GGA-PBEsol run on ReW2MoO12 (P4mm) finished: volume = 13.7 Å³/atom
GGA-PBE run on Li2HfO3 (C2/c) finished: volume = 10.2 Å³/atom
PET-OMAD-S (machine-learned potential) run on SrAl2Si2 (P-3m1) finished: volume = 22.1 Å³/atom
GGA-PBE run on In3GaTe4 (Cmcm) finished: volume = 32.9 Å³/atom
GGA-PBEsol run on InGaS2 (Pmn21) finished: volume = 21.1 Å³/atom
GGA-PBEsol run on alpha-scandium finished: volume = 23.6 Å³/atom; vs experiment: volume = 24.97 Å³/atom (diffraction)
GGA-PBE run on TiMoN2 (P-3m1) finished: volume = 10.0 Å³/atom
r²SCAN run on Sn2Ge2Te3Se (Cm) finished: volume = 29.4 Å³/atom